columbite-type NiNb$_{2}$O$_{6}$ by BEEF-vdW -> site-resolved spin magnetic moment of Ni 1.57 μB
O'3-NaNiO2 in C2/m by r²SCAN+U, at 300 K with vibrations -> volume per atom 10 Å³/atom [experimental value: volume = 9.98 Å³/atom (diffraction)]
α-alane (AlH$_{3}$) by r²SCANh -> calculated band gap 3.7 eV [experimental value: optical gap = 3.72 eV (powder, UV-vis diffuse reflectance absorption edge)]
orthorhombic Fe$_{7}$C$_{3}$ in Pnma by rev-vdW-DF2 -> formation energy 0.0 eV atom⁻¹
L12 ScAl3 in Pm-3m by PBE+D3 -> length of lattice vector a 4.049 Å [experimental value: a = 4.104 Å (cubic)]
cubic GeTe in Fm-3m by r²SCAN -> length of lattice vector a 5.976 Å [experimental value: a = 6 Å (cubic rock-salt)]
PbO-type FeTe by r²SCAN -> site-resolved spin magnetic moment of Fe 3.10 μB [experimental value: ordered moment = 2 μB (for Fe, approximate, slightly off-stoichiometric)]
gupeiite (Fe$_{3}$Si) by r²SCAN+rVV10 -> volume per atom 11 Å³/atom [experimental value: volume = 11.24 Å³/atom (diffraction)]
CePO$_{4}$ in P2$_{1}$/c by rVV10 -> total magnetic moment per atom 0.2 μB/atom
potassium molybdenum oxide K$_{2}$Mo$_{3}$O$_{10}$ in C2/c by PBE0 -> calculated band gap 5.8 eV
FeOCl in Pmmn by PBEsol -> elastic stiffness constant C$_{33}$ 7.6 GPa, elastic stiffness constant C$_{44}$ 2.6 GPa, elastic stiffness constant C$_{66}$ 44.5 GPa
potassium gallium tin selenide KGaSnSe$_{4}$ in I222, based on the r²SCAN-rVV10 crystal structure by mBJ -> calculated minimum vertical gap between the valence and conduction bands 2.42 eV [experimental value: KGaSnSe4 (γ, cubic, Pa-3): band gap = 2.1 eV]